First-principles data

At the GLLB-SC level, Au2InAlS2Se2 in C2 (-3% biaxial strain in the (010) plane, other dimensions held) shows a calculated band gap of 2.97 eV.
According to HISS, NaCrTiS4 in Cm (at 2.5 GPa) has a calculated band gap of 1.41 eV.
According to TM, PtB in P-3m1 has a calculated band gap of 0.00 eV.
At the DFT-HSE06 level, SrZn3Si in I4mm shows a calculated band gap of 0.00 eV.
According to DFT-HSE06, InB3Sb2As2 in Cm has a calculated band gap of 0.00 eV.
At the r2SCAN-L level, Sn2ZrSe6 in R-3 shows a calculated band gap of 0.27 eV.
According to DFT-r2SCAN, CuMg2AlTe4 in I-42m has a calculated band gap of 1.94 eV.
At the DFT-r2SCAN level, BeZn2STe2 in P63mc (+3% biaxial strain in the (11-20) plane) shows a calculated band gap of 0.70 eV.
At the evGW0@r2SCAN level, YScCu2Te4 in P2/m shows a calculated band gap of 0.99 eV.
At the r2SCAN+rVV10 level, V4CrMo5 in Amm2 shows a calculated band gap of 0.00 eV.
According to SOGGA11-X, CsAuF6 in R-3 (-1% biaxial strain in the (10-10) plane) has a calculated band gap of 7.08 eV.
At the DFT-HSE06 level, Rb4IBr3F4 in Amm2 shows a calculated band gap of 3.28 eV.
According to SCAN, CdIr2Sn2 in P-3m1 (+3% biaxial strain in the (0001) plane) has a calculated band gap of 0.00 eV.
At the DFT-HSE06 level, CdZn5SSe5 in Pm (on the lattice of MgZn5SSe5) shows a calculated band gap of 2.35 eV.
According to evGW0@r2SCAN, HfSnS4 in P2/m has a calculated band gap of 1.06 eV.
At the DFT-r2SCAN level, Fe2Ga2S5 in P-3m1 (+2.4% uniaxial strain along [11-20]) (remark: not the ground state; doubtful: the run may have ended in a false, metastable or unconverged electronic or spin state) shows a calculated band gap of 0.00 eV.
According to DFT-HSE06, Hf3SiO8 in I-42m (on the lattice of Hf3GeO8) has a calculated band gap of 6.21 eV.
According to DFT-HSE06, BaAu2SiTe4 in I222 has a calculated band gap of 1.02 eV.
According to HSEsol, PtPd in Pmmn has a calculated band gap of 0.00 eV.
According to DFT-PBEsol, CaAg2Sn3 in P6/mmm has a calculated band gap of 0.00 eV.
According to r2SCAN+D3(BJ), K4Na2PBi in P-6m2 has a calculated band gap of 0.40 eV.
According to DD-r2SCANH, LaBi2O4Br in P4/mmm has a calculated band gap of 2.62 eV.
According to MN15-L, LaTlSe2 in P63/mmc has a calculated band gap of 1.76 eV.
According to DFT-PBEsol, NiAs-type PdTe (-2.4% biaxial strain in the (10-10) plane) has a calculated band gap of 0.00 eV. Experiment gives unstrained PdTe (P63/mmc) a band gap of 0 eV (a metal, no gap).
At the DFT-PBEsol level, Rb4HClBr2 in P2/m (-3% uniaxial strain along [001], other dimensions held) shows a calculated band gap of 3.59 eV.
According to PBEsol+U, cubic MnZrF6 (-1% biaxial strain in the (001) plane) has a calculated band gap of 4.58 eV.
According to M06-SX, Ga3PSb2 in I-4m2 (at 0.5 GPa) has a calculated band gap of 0.97 eV.
At the WC level, Li2PbO3 in C2/c shows a calculated band gap of 1.34 eV.
At the MGGAC level, rhombohedral KNbO3 in R3m (+2% biaxial strain in the (11-20) plane) shows a calculated band gap of 2.97 eV.
According to M06-SX, Pb3Ge3Si2 in Pmm2 has a calculated band gap of 0.00 eV.
According to mBEEF, In3GaP2As2 in P3m1 has a calculated band gap of 0.33 eV.
At the DFT-HSE06 level, ordered Hf0.25Zr0.75O2 in I-42m shows a calculated band gap of 5.80 eV.